Calculated properties

formula & symmetry & system & theory & remark & highest phonon wavenumber at q = 0 (without LO–TO splitting) [cm-1] & measured \\
\hline
alabandite (MnS) & - & lattice parameters set to MnSe values & PBEsol & without LO-TO splitting & 129 & unstrained MnS (rock salt, Fm-3m): highest zone-centre phonon = 185 cm⁻¹ (infrared reflectance) \\
Hf3TiO8 & P-42m & on the lattice of Hf3ZrO8 & PBEsol & without LO-TO splitting & 712 & - \\
TiN (titanium nitride) & - & - & AM05 & without LO-TO splitting & 536 & - \\
SnO (tin oxide) & - & two-dimensional (2D) nanosheet, in-plane strain: +4%, biaxial & PBEsol & without LO-TO splitting & 484 & - \\
TaTeSe & - & two-dimensional (2D) nanosheet & PBE & without LO-TO splitting & 233 & - \\
half-Heusler HfNiSi & - & at a pressure of 16 GPa & PET-OMat-S+D3(BJ) (machine-learned potential) & without LO-TO splitting & 363 & - \\
intermetallic TiMo & Cmmm, no. 65 & uniaxial [001] strain of +2% & EAM (force field) & doubtful: it relaxed to a cell whose proportions differ from the given one's by over 8%; without LO-TO splitting & 277 & - \\
CdZnS2 & R3m & on the lattice of CdZnSe2 & PET-OMat-S (machine-learned potential) & without LO-TO splitting & 252 & - \\